First-principles data

ordered In0.5Ga0.5P in Cm, No. 8, +0.5% biaxial strain parallel to (001); DFT-PBEsol; volume: 22.7 Å³/atom
Cu2InScO4 in P-3m1, No. 164; DFT-r2SCAN; volume: 13.3 Å³/atom
Cu3PSb in Pmm2; PBE+D3(BJ); volume: 16.4 Å³/atom
Mn2Co2N in Cmmm, No. 65, uniaxial strain ε = +1% along [100]; DFT-PBEsol; volume: 10.0 Å³/atom
ordered GaTe0.5Se0.5 in P-3m1, No. 164; MACE-MPA-0+D3(BJ) (machine-learned potential); volume: 27.0 Å³/atom
SnReS4 in P2/m, No. 10; r²SCAN+rVV10; volume: 20.3 Å³/atom
PbSnP2 in R3m, No. 160, +3% biaxial strain parallel to (0001); PBE+D3(BJ); volume: 31.9 Å³/atom
Ru2Rh in C2/c; DFT-PBE; volume: 13.8 Å³/atom
ordered W0.5Mo0.5SSe in Cm, No. 8, uniaxial strain ε = +1.2% along [001]; PBE+D3(BJ); volume: 18.6 Å³/atom
LaTe3 in Cmcm; PBE+D3(BJ); volume: 31.1 Å³/atom
ordered CsIn0.5Al0.5Cl3 in Fm-3m, No. 225; DFT (LDA); volume: 28.1 Å³/atom
ordered Ta0.75Nb0.25C in Pmm2, No. 25; DFT-PBE; volume: 11.6 Å³/atom
AgInPBr in I2_12_12_1, No. 24, at 4 GPa; DFT (LDA); volume: 24.6 Å³/atom
Ca2Zn2S3Se in P3m1; DFT-PBE; volume: 26.3 Å³/atom
SnGe in Fmmm; LAK; volume: 25.3 Å³/atom
LaPd2Ge2 in I4/mmm, No. 139, at 8 GPa; DFT (LDA); volume: 17.5 Å³/atom
HfSn3O8 in P-4m2, No. 115; WC; volume: 11.3 Å³/atom
rocksalt LiH; DFT-PBEsol; volume: 7.9 Å³/atom; vs experiment: volume = 8.45 Å³/atom (diffraction)
GaAl2Sb3 in I-4m2, No. 119; DFT-PBEsol; volume: 29.1 Å³/atom
ZrGe2SiO8 in Cmmm, No. 65, +0.8% biaxial strain parallel to (001); revPBE; volume: 10.6 Å³/atom
Co4Al3Fe in Im-3m, No. 229; DFT-r2SCAN; volume: 11.3 Å³/atom
ordered Zr0.2Ti0.8N in R-3m, No. 166, +1.6% biaxial strain parallel to (0001); GFN1-xTB (tight binding); volume: 9.5 Å³/atom
GeZrO4 in Cmmm, +1% uniaxial strain along [010]; WC; volume: 11.3 Å³/atom; vs experiment: unstrained GeZrO4 (I41/a): volume = 10.41 Å³/atom (diffraction)
CaMg9Co2 in P6/mmm, No. 191; DFT-PBE; volume: 22.2 Å³/atom
ordered YIn0.5Ga0.5Se3 in P-6m2, No. 187, at 4 GPa; DFT (LDA); volume: 24.9 Å³/atom
InGa2AlO6 in Cm, +1% biaxial strain in the (001) plane; MACE-MPA-0 (machine-learned potential); volume: 11.7 Å³/atom
GeSi2O6 in C2, No. 5, uniaxial strain ε = +2.4% along [001]; rigid-ion Morse (force field); volume: 14.0 Å³/atom
ordered Mg0.375Cd0.25Zn0.375O in P3m1, No. 156, uniaxial strain ε = -3% along [1-100]; DFT-PBE; volume: 13.2 Å³/atom
MnS in R-3m, No. 166; DFT (LDA); volume: 15.3 Å³/atom; vs experiment: MnS (F-43m): volume = 21.95 Å³/atom (diffraction)
PbSnO3 in P4mm, No. 99; PET-OMAD-S (machine-learned potential); volume: 13.7 Å³/atom; vs experiment: PbSnO3 (Fd-3m): volume = 15.39 Å³/atom (diffraction)
In2Ge2O7 in Fd-3m, No. 227, -0.5% biaxial strain parallel to (110); DFT-PBE; volume: 10.9 Å³/atom; vs experiment: unstrained In2Ge2O7 (C2/m): volume = 12.54 Å³/atom (diffraction)
ordered Ga0.5Al0.5N in Cm, No. 8; MACE-MPA-0 (machine-learned potential); volume: 11.2 Å³/atom